At the r2SCAN meta-GGA level, TaNi7 (C2/m) (no spin) shows a unit cell dimension a of 7.983 Å, a lattice parameter b of 3.550 Å, a unit-cell edge length c of 7.081 Å, a crystal density of 10.92 g cm⁻³ and a mean nearest-neighbor separation of 2.466 Å.

At the r2SCAN meta-GGA level, PrMo2Si2C (P4/mmm) (-2.25% biaxial strain in the (001) plane) shows a unit cell dimension a of 4.129 Å, a unit-cell edge length c of 5.522 Å, a crystal density of 7.073 g cm⁻³, a mean nearest-neighbor separation of 2.297 Å, a d_min(Mo–first shell) of 2.065 Å and a longest Mo bond length in the first coordination shell of 2.065 Å. Measurements on unstrained PrMo2Si2C (tetragonal CeCr2Si2C-type, P4/mmm) find a = 4.214, c = 5.409 Å.